First-principles data

[r2SCAN meta-GGA] ordered HfGe0.5Si0.5O4 (Cmmm): volume = 10.5 Å³ per atom
[rev-vdW-DF2] ordered W0.5Mo0.5STe (P3m1): ρ = 7.828 g cm⁻³, ⟨dNN⟩ = 2.532 Å, lattice constant a = 3.347 Å, unit-cell edge length c = 13.10 Å, average distance from S to its 3 nearest neighbors = 2.435 Å
[DFT-LDA] SiGeO4 (F-43m): E_form = -2.21 eV atom⁻¹
[PW91] ZnCdHg2S4 (Pm), 1 + 1 superlattice: E_form = -0.54 eV atom⁻¹
[SevenNet-0 (machine-learned potential)] ordered In0.5Al0.5As0.5P0.5 (Pmm2): volume = 24.8 Å³ per atom
[DFT (PBEsol)] ZnSiS3 (Cc) (remark: doubtful): effective mass of electrons = 0.48 m₀
[HSE06@PBE] cubic aluminum antimonide: computed VBM–CBM gap = 1.78 eV [measured: band gap 1.6 eV]
[PBE+D3(BJ)] chalcopyrite silver gallium selenide: computed VBM–CBM gap = 0.27 eV [measured: band gap 1.8 eV (chalcopyrite, 298 K)]
[MACE-MPA-0 (machine-learned potential)] RuPtNi2Si2Ge2 (Pm), (1,1) superlattice: bulk modulus = 162 GPa
[DFT (PBE)] Cd4BiAsCl2 (P3m1), (1,1) superlattice: D(E) averaged from about 0.4 eV below to about 0.4 eV above EF = 0.191 states/eV per atom
[DFT (PBEsol)] WS2, sheet, two layers, turned 180°, S over W: computed Eg^dir = 1.913 eV
[r2SCAN+rVV10] TiReS2TeSe (P3m1), 1 + 1 superlattice: computed VBM–CBM gap = 0.00 eV
[PBE+D3(BJ)] ordered AlTe0.5Se0.5, ultrathin sheet, parallel-stacked bilayer, Se on top of Al: interlayer binding energy of the bilayer = 0.278 J/m²
[Stillinger-Weber (force field)] ordered ZnSe0.5S0.5 (P3m1), (4,4) superlattice: volume = 21.3 Å³ per atom
[PBE+D3(BJ)] tin disulfide, ultrathin sheet, two stacked monolayers, same orientation, sulfur above deeper-lying sulfur: electron affinity χ = 5.20 eV
[DFT (PBE)] Mn2CuCoSnGe (P-6m2), (1,1) superlattice: E_form = 0.02 eV atom⁻¹